orthorhombic Hf$_{4}$BN$_{2}$ (Cmcm) was studied in r2SCAN, where its energy of formation equals -1.3 eV per atom. Within r2SCAN, cubic Mn$_{3}$CoSi (P2$_{1}$3) is found to have an energy of formation of -0.3 eV per atom. Within r2SCAN+rVV10, triclinic Te$_{17}$Se$_{12}$ (P1) is found to have an energy of formation of 0.1 eV per atom. Within r2SCAN+rVV10, orthorhombic VCo$_{2}$B$_{4}$ (Immm) is found to have an energy of formation of -0.5 eV per atom. SrAl2S4 (Fddd) was studied in r2SCAN, where its energy of formation equals -1.7 eV per atom. Within r2SCAN, monoclinic La$_{5}$Sn$_{2}$O$_{12}$ (C2/m) is found to have an energy of formation of -3.0 eV per atom. hexagonal Sr$_{2}$NiCu (P6$_{3}$/mmc) was studied in rev-vdW-DF2, where its energy of formation equals -0.1 eV per atom. Within r2SCAN, TbFeO3 (Pnma) is found to have an energy of formation of -2.8 eV per atom. Experiment gives it a formation enthalpy of -1384 kJ/mol (compiled experimental thermochemistry). Within PBEsol, TlCuSe2 (I-42d) is found to have an energy of formation of -0.2 eV per atom. When it is measured, the formation enthalpy is -97.91 kJ/mol (298 K, EMF). ZnInAsS (R3m) was studied in r2SCAN+rVV10, where its energy of formation equals -0.6 eV per atom. Within r2SCAN, InAsSe (Pbam) is found to have an energy of formation of -0.4 eV per atom. Within r2SCAN+U, triclinic Fe$_{8}$O$_{9}$ (P1) is found to have an energy of formation of -1.5 eV per atom. Within r2SCAN, tetragonal Ti$_{5}$Si$_{4}$ (P4$_{1}$2$_{1}$2) is found to have an energy of formation of -0.8 eV per atom. Experiment gives it a formation enthalpy of -707 kJ/mol (direct reaction calorimetry). orthorhombic FeB$_{2}$ (iron diboride) (Pnma) was studied in PBEsol, where its energy of formation equals -0.4 eV per atom. Within r2SCAN+U, triclinic Ti$_{4}$O$_{7}$ (tetratitanium heptaoxide) (P1) is found to have an energy of formation of -3.2 eV per atom. Experimentally, Ti4O7 (P-1) has a formation enthalpy of -3404.5 kJ/mol (single crystal, 298.15 K, 3rd law equilibria). rhombohedral K$_{2}$LiAlH$_{6}$ (R$\bar{3}$m) was studied in r2SCAN, where its energy of formation equals -0.4 eV per atom. Within r2SCAN+rVV10, orthorhombic K$_{2}$MgBr$_{4}$ (Cmmm) is found to have an energy of formation of -1.8 eV per atom. Within r2SCAN+rVV10, ZnGaAsS (Pmn21) is found to have an energy of formation of -0.7 eV per atom. Within r2SCAN+rVV10, hexagonal InMo$_{3}$Te$_{3}$ (P6$_{3}$/m) is found to have an energy of formation of -0.3 eV per atom. BeGeP2 (I-42d) was studied in r2SCAN, where its energy of formation equals -0.3 eV per atom. Within r2SCAN, cubic HfTaV$_{4}$ (F$\bar{4}$3m) is found to have an energy of formation of 0.0 eV per atom. orthorhombic NbNiH$_{3}$ (Cmcm) was studied in r2SCAN, where its energy of formation equals -0.2 eV per atom. tetragonal Ag$_{2}$BeSiTe$_{4}$ (I$\bar{4}$) was studied in r2SCAN+rVV10, where its energy of formation equals -0.2 eV per atom. orthorhombic ScAlTe$_{3}$ (Ama2) was studied in r2SCAN+rVV10, where its energy of formation equals -1.0 eV per atom.